First-principles data

orthorhombic La2Cu (Pnnm)
functional: BEEF-vdW
average volume per atom: 32 Å³ per atom

orthorhombic MgCd2Zn2Te5 (Imm2)
functional: r2SCAN
static relative permittivity: 10

monoclinic BaBeSiO4 (Cm)
functional: MACE-MPA-0 (machine-learned potential)
average volume per atom: 14 Å³ per atom

trigonal Sr2CdI6 (P-31m), at 1.5 GPa
functional: rVV10
average volume per atom: 39 Å³ per atom

tetragonal Pd4Au3Al (I4/mmm), lattice parameters set to Pd4Zn3Al values
functional: HISS+SOC
N(E) within ~0.2 eV of E_F: 0.172 states/eV per atom

trigonal AsSeCl (P3m1), +3% (0001) biaxial strain
functional: PET-MAD-S 1.6+D3(BJ) (machine-learned potential)
strain energy E_s: 12.00 meV atom⁻¹
direction-averaged in-plane stress σ_ip (positive for tension): 2.588 GPa

Rh10NiPt (I4/mmm)
functional: SevenNet-l3i5 (machine-learned potential)
average volume per atom: 14 Å³ per atom

tetragonal Cr5NiPt2N2 (I4/mmm)
functional: r2SCAN
remark: doubtful: the cell and its end members may not have kept one structure
ΔH_mix relative to Ni3PtN (Pm-3m) and Cr3PtN (Pm-3m): -133.1 meV atom⁻¹

Heusler TiCu2Al, +2% (110) biaxial strain
functional: HISS
remark: without LO-TO splitting
maximum zone-center phonon frequency (no LO-TO splitting): 305 cm⁻¹

tetragonal PoGa2S4 (I4/m)
functional: PBEsol
orientationally averaged electronic relative permittivity ε_r,∞: 7.919
polarization-averaged long-wavelength refractive index: 2.814
Δn (n_e − n_o): -0.370

Li2RhO2F (P-3m1)
functional: r2SCAN
average volume per atom: 9 Å³ per atom

monoclinic CaP2 (P2_1/m)
functional: MACE-MPA-0 (machine-learned potential)
frequency of the lowest Γ-point optical mode (negative values denote imaginary frequencies): 103.0 cm⁻¹

K2NiF4-type cesium tetrachlorocadmate
functional: PBEsol
average volume per atom: 33 Å³ per atom
observed: volume 33.36 Å³/atom (diffraction)

tetragonal CdP2 (cadmium diphosphide) (I4_122)
functional: r2SCAN
remark: without LO-TO splitting
maximum zone-center phonon frequency (no LO-TO splitting): 446 cm⁻¹
observed: CdP2 (P43212): highest zone-centre phonon 465.7 cm⁻¹ (single crystal, infrared reflectance)

orthorhombic BaCaMg (Imma)
functional: vdW-DF2
calculated energy band gap: 0.0 eV

tetragonal LaPt2Cu2 (P4/mmm)
functional: MACE-MPA-0 (machine-learned potential)
frequency of the lowest Γ-point optical mode (negative values denote imaginary frequencies): 27.00 cm⁻¹